First-principles data

B$_{2}$Ba$_{2}$MnO$_{6}$ (C2/m), FM state by LDA+U -> net magnetic moment μ 0.5 μB/atom
AuGd$_{3}$In$_{3}$Pt$_{2}$ (P$\bar{6}$2m) by DFT-PBEsol -> net magnetic moment μ 2.4 μB/atom
KMoOsO6 (P-31c) by DFT-HSE06 (remark: doubtful) -> net magnetic moment μ 0.3 μB/atom
MnFe4Co4Ni (P4mm) by GAM -> net magnetic moment μ 2.1 μB/atom
Br$_{2}$CoCrS$_{2}$, sheet, uniaxial ε = -2% along the shortest lattice translation by DFT-PBEsol -> net magnetic moment μ 0.5 μB/atom
Ni$_{9}$ScY$_{2}$ (R$\bar{3}$m), at 6 GPa by BEEF-vdW -> net magnetic moment μ 0.0 μB/atom
manganous oxide (MnO) (Cm) by SCAN -> net magnetic moment μ 0.0 μB/atom
manganous sulfide (MnS) (Cmc2$_{1}$) by LAK -> net magnetic moment μ 0.0 μB/atom
ZrMnZn3Hg (R3m) by DFT-PBEsol -> net magnetic moment μ 0.2 μB/atom
CaK$_{2}$MnO$_{8}$V$_{2}$ (P$\bar{3}$m1) by DFT-PBEsol -> net magnetic moment μ 0.4 μB/atom
Cr$_{2}$HfN$_{5}$Ti$_{2}$ (R3m), (0001) biaxial strain, ε = +2.4% by r²SCAN+rVV10 -> net magnetic moment μ 0.5 μB/atom
Ba$_{2}$CoO$_{6}$P (Fm$\bar{3}$m), antiferromagnetic order between adjacent (001) planes by DFT-PBEsol -> net magnetic moment μ 0.0 μB/atom
F$_{9}$NiTi$_{2}$ (P$\bar{3}$m1) by DFT-r2SCAN -> net magnetic moment μ 0.2 μB/atom
Ti2CrN3 (I4/mmm), -1.5% biaxial strain in the (001) plane by DFT-PBEsol -> net magnetic moment μ 0.3 μB/atom
Ni3Fe (I4/mmm) by DFT-PBEsol -> net magnetic moment μ 1.1 μB/atom; vs expt.: Ni3Fe (Pm-3m): saturation moment per atom = 1.183 μB (magnetic induction)
IrMn$_{2}$O$_{4}$ (P2/m) by PBEsol+SOC -> net magnetic moment μ 1.3 μB/atom
Cl$_{6}$MnSn (P312) by N12-SX (remark: not the ground state) -> net magnetic moment μ 0.6 μB/atom
CoMnNi$_{3}$Pt$_{4}$ (Imm2), (001) biaxial strain, ε = +3% by N12 -> net magnetic moment μ 0.9 μB/atom
BaFeLaO$_{6}$Ru (P$\bar{4}$2c) by DFT-r2SCAN -> net magnetic moment μ 0.7 μB/atom
Ti2Fe2Ir2SnAl (P-4m2), -3% uniaxial strain along [110], other dimensions held by DFT-r2SCAN -> net magnetic moment μ 0.1 μB/atom
Ga$_{4}$Mn (Im$\bar{3}$m), applied [110]–[001] shear of +3% by DFT-HSE06 (remark: not the ground state) -> net magnetic moment μ 0.2 μB/atom
MnS2 (P63mc), spins parallel by r²SCAN+SOC -> net magnetic moment μ 1.0 μB/atom
RuCo2NiAl4 (P4/mmm), +1.2% biaxial strain in the (100) plane by DFT-PBEsol -> net magnetic moment μ 0.0 μB/atom
CrPRu (Pnma), at 7.5 GPa by DFT-r2SCAN -> net magnetic moment μ 0.0 μB/atom